First-principles data

When AuIn2Sn2 (C2/c) (+1.2% uniaxial strain along [001]) is calculated with r2SCAN, the calculated band gap is 0.0 eV.
When ScNbGe2 (Pmn21) (+1.5% biaxial strain in the (100) plane, other dimensions held) is calculated with PBE, the calculated band gap is 0.0 eV.
When a freestanding sheet of HfW2S3Se3 is calculated with PBEsol, the calculated band gap is 0.3 eV.
When B2TaNbO8 (I-4m2) (-1% uniaxial strain along [110]) is calculated with PBEsol, the calculated band gap is 3.1 eV.
In the lab, AgInMo2O8 (phase not stated) shows an optical gap of 2.25 eV (powder, nanostructure, hydrothermal nanosheets, from absorption edge, UV-vis diffuse reflectance). When tetragonal silver indium molybdate (I-4, tetragonal) (P = 20 GPa) is calculated with HSE06@PBE, the calculated band gap is 2.1 eV.
We ran PW91 on hexagonal titanium aluminum carbide Ti2Al3C4 (P6_3/mmc, hexagonal) and found that its calculated band gap is 0.0 eV.
When TaWCo6 (P-6m2) (spins alternating (0001) planes) is calculated with PBEsol, the calculated band gap is 0.0 eV.
Experimentally, SrTiO3 (Pm-3m) has a band gap of 3.2 eV (298 K). When cubic STO (Pm-3m, cubic) is calculated with GW (G0W0@PBE), the calculated band gap is 3.4 eV.
As measured, GaP (P63mc) has a band gap of 2.19 eV (nanostructure, film, 10 K, photoluminescence excitation). When wurtzite gallium phosphide (P6_3mc, hexagonal) is calculated with PBE0@PBE, the calculated band gap is 2.8 eV.
We ran PBEsol on trigonal Nb-Co-Cu-Sn compound Nb2CoCuSn2 (P3m1, trigonal) (+4.5% strain along the [1-100] axis, no transverse cell relaxation) and found that its calculated band gap is 0.0 eV.
Experiment gives In0.75Ga0.25P (P63mc) a band gap of 1.6 eV (nanostructure, 10 K, photoluminescence assigned to band-to-band emission). We ran HSE06 on cubic ordered In0.75Ga0.25P (P-43m, cubic) and found that its calculated band gap is 1.5 eV.
Experimentally, V (Im-3m) has a band gap of 0 eV (a metal, no gap). When bcc vanadium is calculated with MS2, the calculated band gap is 0.0 eV.
We ran PBEsol on tetragonal barium lanthanum manganese oxide BaLaMn2O6 (P4/mmm, tetragonal) (without spin polarization) and found that its calculated band gap is 0.0 eV.
When orthorhombic vanadium tungsten oxide VWO5 (Pmn2_1, orthorhombic) is calculated with r2SCAN, the calculated band gap is 0.0 eV.
When rhombohedral cadmium gallium phosphide CdGa5P4 (R3m, rhombohedral) is calculated with RPBE, the calculated band gap is 0.0 eV.
When a freestanding sheet of iron cobalt telluride FeCoTe2 is calculated with PBEsol (remark: doubtful), the calculated band gap is 0.0 eV.
When In2Al2P3Sb (Cmm2) is calculated with PBEsol, the calculated band gap is 0.4 eV.
In experiments on LiNbO3 (R3c), the optical gap is 3.78 eV. We ran PBE on orthorhombic lithium niobate (Pnma, orthorhombic) and found that its calculated band gap is 2.6 eV.
Experiment gives CuInSe2 (chalcopyrite, I-42d) at ambient pressure a band gap of 1.04 eV (300 K). When CuAu-type copper indium diselenide (P = 0.5 GPa) is calculated with HSEsol, the calculated band gap is 0.6 eV.
We ran mBJ on rhombohedral potassium scandium oxide KScO2 (R-3m, rhombohedral) (-1.5% [1-100] uniaxial strain) and found that its calculated band gap is 5.2 eV.
When rhombohedral K3Li3PAs (R3m, rhombohedral) ((0001) biaxial strain, ε = +1.6%) is calculated with WC, the calculated band gap is 1.0 eV.
When spinel zinc indate (Fd-3m, cubic) ((001) biaxial strain, ε = -1%) is calculated with BLYP+D3, the calculated band gap is 1.2 eV.
When Sr2ZrRuO6 (I4/m) (+3.6% uniaxial strain along [100]) is calculated with rev-vdW-DF2, the calculated band gap is 0.0 eV.
When La5Si5I3 (C2/m) (-3% biaxial strain in the (001) plane, other dimensions held) is calculated with PBEsol, the calculated band gap is 0.0 eV.